Simulation summary

1. Bi3Ba5F (I4/mcm): r2SCAN+rVV10 K_0 28 GPa
2. Bi2RhCa (P4/nmm): r2SCAN K_0 51 GPa
3. In4Sc2O9 (P-3c1): r2SCAN+rVV10 K_0 185 GPa
4. Mn3TaHf2 (P63/mmc): r2SCAN K_0 107 GPa
5. spinel Fe2ZnO4 (Fd-3m): r2SCAN+U K_0 184 GPa [expt.: bulk modulus = 174.8 GPa (franklinite, adiabatic, ultrasonic)]
6. Co2Fe7 (P-3m1): r2SCAN K_0 195 GPa
7. WSn3O6 (P63): r2SCAN+rVV10 K_0 39 GPa
8. HfH2Te (R3m): r2SCAN+rVV10 K_0 99 GPa
9. CuAl3P2Se2 (P-4m2): r2SCAN K_0 81 GPa
10. Ni5SbTe2 (I4/mmm): r2SCAN+rVV10 K_0 50 GPa
11. Ga4Ni9Mn3 (P4/mmm): r2SCAN K_0 175 GPa
12. Mn6LiO12 (P1): r2SCAN K_0 64 GPa
13. CaHgSn (P63mc): r2SCAN+rVV10 K_0 53 GPa
14. NbRbTeO6 (Imma): r2SCAN K_0 124 GPa
15. BiLa3O6 (R-3): r2SCAN K_0 120 GPa
16. MgS (F-43m): r2SCAN+rVV10 K_0 61 GPa [expt.: MgS (Fm-3m): bulk modulus = 78.9 GPa (powder, high-pressure equation of state)]